DFT results

Within G0W0 with the Bethe-Salpeter equation (from r2SCAN), beta-gallium oxyhydroxide is found to have a computed optical gap E_opt from G_0W_0 plus the Bethe-Salpeter equation of 5.73 eV, a lowest direct exciton energy (G0W0+BSE) of 5.73 eV and a computed electron–hole binding energy counted in the optical gap E_opt of 0.29 eV. When GaO(OH) (Pnma) is measured, the band gap is 4.9 eV (nanostructure, UV-vis absorption). Within r2SCAN+D4, ZnAl2 (P-3m1) is found to have a net magnetic moment μ of 0.00 μB per atom. La2HfO5 (Pnma) was studied in r²SCAN, where its r2SCAN Boltzmann-transport lattice thermal conductivity κl along the best-conducting direction at room temperature equals 2.22 W m⁻¹ K⁻¹. Within HSE06, on the structure from r2SCAN+rVV10, ordered ZnTe0.5S0.5 (I-42d) is found to have an optical dielectric constant ε∞ calculated with HSE06 of 6.38.